Formula  Space group  Case  expt.  Functional  Remark  Result
ZrNb5C6  R32  at 3 GPa  -  r2SCAN meta-GGA  -  lattice constant a 5.342 Å; c 17.20 Å; ρ_calc 7.357 g/cc; avg. NN distance rNN 2.226 Å; avg. NN distance at the Zr site (6 neighbors) 2.353 Å
InKS2  R-3m, #166  +0.75% biaxial strain in the (0001) plane  unstrained InKS2 (C2/c): volume 27.91 Å³/atom (diffraction)  DFT (PBEsol)  -  mean atomic volume 23.8 Å^3/atom
La3Si2  P4/mbm, #127  -2.4% biaxial strain in the (001) plane  -  DFT-LDA  -  near-Fermi-level density of states (DOS, window half-width ≈ 0.2 eV) 1.089 states/eV per atom; E_strained − E_unstrained 12.03 meV per atom; average in-plane normal stress (+ tensile, − compressive) -3.187 GPa
Cs2Ge2Cl3Br3  P-4m2, #115  -  -  PET-OMat-S (machine-learned potential)  -  enthalpy of formation -1.36 eV/atom
Al2PAs  R3m, #160  -1.5% uniaxial strain along [11-20]  -  PBE+D4  -  mean atomic volume 21.3 Å^3/atom
Mo3WS8  Pmm2, #25  +1% biaxial strain in the (010) plane  -  GFN1-xTB (tight binding)  doubtful: it relaxed to a cell whose proportions differ from the given one's by over 8%  calculated VBM–CBM gap 0.86 eV
GeTiO3  Pm-3m, #221  -  -  r2SCAN meta-GGA  -  Poisson's ratio (Hill) 0.300; polycrystalline longitudinal sound velocity 8.147 km/s; transverse elastic wave velocity in the polycrystal 4.352 km/s; Debye characteristic temperature from elastic data 641.6 K
MnCu2O4  Imma, #74  -  -  PBE+U  -  lattice constant a 5.643 Å; b-axis lattice constant 11.77 Å; c 5.290 Å